First-principles data

When Ta2MoCo20B6 (space group Fm-3m) is calculated with r2SCAN, the formation energy is -0.19 eV per atom.
We ran r2SCAN+U on Cs3NiO3 (space group P21/c) and found that its formation energy is -1.26 eV per atom.
We ran r2SCAN on TbCu4Au (space group F-43m) and found that its formation energy is -0.35 eV per atom.
We ran r2SCAN+rVV10 on Pb7Sb2F20 (space group C2/m) and found that its formation energy is -2.56 eV per atom.
We ran r2SCAN+rVV10 on KCdBr3 (space group R-3) and found that its formation energy is -1.40 eV per atom.
When Ti4GeB4N (space group R-3m) is calculated with PBEsol, the formation energy is -1.18 eV per atom.
When LiCaLuMg13Se15S (space group R3m) is calculated with r2SCAN, the formation energy is -1.56 eV per atom.
When CdInGaGeN4 (space group Pc) is calculated with r2SCANh, the formation energy is -0.24 eV per atom.
When spinel LiV2O4 is calculated with SCAN, the formation energy is -2.65 eV per atom.
We ran PBEsol on Li3Co4Si8 (space group Pm-3m) and found that its formation energy is -0.45 eV per atom.
We ran r2SCAN on eskolaite (Cr2O3) and found that its formation energy is -2.44 eV per atom. In the lab, it shows a formation enthalpy of -1140 kJ/mol (trigonal, 298 K).
We ran r2SCAN on Ti2B2C (space group R-3m) and found that its formation energy is -1.05 eV per atom.
When Zn(OH)2·H2O (space group P1) is calculated with r2SCAN, the formation energy is -1.16 eV per atom.
When BaSnGe (space group Pnma) (no spin) is calculated with r2SCAN, the formation energy is -0.59 eV per atom.
We ran r2SCAN+rVV10 on BaV2O6 (space group C2/m) and found that its formation energy is -2.84 eV per atom. In experiments on BaV2O6 (C222), the formation enthalpy is -2280 kJ/mol, or -2.63 eV/atom (298 K, thermochemical tables).
We ran r2SCAN+rVV10 on Zr2S3 (space group R-3m) and found that its formation energy is -1.76 eV per atom.